First-principles data

## WPd6Ga (P4/mmm), biaxial ε∥ = +1%, (100) plane
MACE-MPA-0 (machine-learned potential) results
V/N: 15 Å³/atom

## VTe2 (P63mc)
DFT-LDA results
remark: doubtful
V/N: 23 Å³/atom
experiment: VTe2 (C2/m): volume = 24.47 Å³/atom (diffraction)

## In3PAs2 (Imm2), -1.6% biaxial strain in the (001) plane
r²SCAN results
V/N: 27 Å³/atom

## Kr (Im-3m), 1 GPa
PET-MAD-S 1.6+D3(BJ) (machine-learned potential) results
V/N: 39 Å³/atom

## MgGeS2 (P4/mmm)
vdW-DF-cx results
V/N: 19 Å³/atom

## Ta3Ni4 (I4/mmm), under uniaxial strain of -2% in the [100] direction
MACE-MPA-0 (machine-learned potential) results
V/N: 14 Å³/atom

## KZnBi (P4/nmm)
GGA-PBEsol results
V/N: 30 Å³/atom

## Se (C2/c), 8 GPa
rev-vdW-DF2 results
V/N: 22 Å³/atom
experiment: Se (P21/c) at ambient pressure: volume = 29.81 Å³/atom (299 K, diffraction)

## LaRh6Ge4 (P-6m2)
GGA-PBEsol results
V/N: 15 Å³/atom

## Mg5Zr4 (I4/mmm), biaxial ε∥ = +2%, (110) plane
r²SCAN results
V/N: 23 Å³/atom

## Mo6SnPb (Pm-3)
PET-OMAD-S (machine-learned potential) results
V/N: 17 Å³/atom

## Mn2Zr2CSi2 (I4/mmm)
DFT-LDA results
V/N: 13 Å³/atom

## Ag2ZnGeSe3Te (Ama2)
PET-OMAD-S (machine-learned potential) results
V/N: 26 Å³/atom

## Al4ZrGeS10 (Amm2), biaxial ε∥ = -0.5%, (100) plane
GGA-PBEsol results
V/N: 20 Å³/atom

## B20 CoGe, biaxial ε∥ = -0.75%, (111) plane
r²SCAN results
V/N: 12 Å³/atom

## NaSbTe2 (C2/c)
GGA-PBEsol results
V/N: 31 Å³/atom

## MnNi5Fe2 (I4/mmm)
GGA-PBEsol results
V/N: 11 Å³/atom

## Ru2PtAl3 (P4/mmm)
r²SCAN results
V/N: 14 Å³/atom

## Ba3Sr2PbO6 (C2)
GGA-PBEsol results
V/N: 19 Å³/atom

## TlYbSe2 (P63/mmc)
HSE results
V/N: 28 Å³/atom

## Sn3Bi4 (P-43m), 2 GPa
MACE-MPA-0 (machine-learned potential) results
V/N: 36 Å³/atom

## SnIn2Se4 (R3m), R3m order with 30% unlike pairs
rev-vdW-DF2 results
V/N: 26 Å³/atom

## B1 YN, biaxial ε∥ = -1.5%, (111) plane
HSE results
V/N: 14 Å³/atom
experiment: unstrained YN (Fm-3m): volume = 14.65 Å³/atom (diffraction)

## RbVP2O8 (C2/m)
r²SCAN results
V/N: 14 Å³/atom
experiment: RbVP2O8 (P21/c): volume = 14.31 Å³/atom (diffraction)

## CuTiNS (R-3m), 16 GPa
PET-OMat-S (machine-learned potential) results
V/N: 12 Å³/atom

## LaCoAuGa2 (P4/nmm)
r2SCAN+rVV10 results
V/N: 19 Å³/atom

## La3Pd4Hg4 (Immm)
GGA-PBEsol results
V/N: 22 Å³/atom

## CrRu2MgZn (Pmmn), biaxial ε∥ = +2.25%, (100) plane
HSE results
V/N: 14 Å³/atom

## Mo15Sn2Se19 (R-3c), -3% biaxial strain in the (0001) plane
HSE results
V/N: 22 Å³/atom

## Rh2Pt4In7Sn (Pm)
PET-MAD-S 1.6 (machine-learned potential) results
V/N: 21 Å³/atom

## Ag2CdSiS2Se2 (C2), +0.8% biaxial strain in the (001) plane
HSE results
V/N: 24 Å³/atom

## Zr6C2N (P-31m)
HSE results
V/N: 17 Å³/atom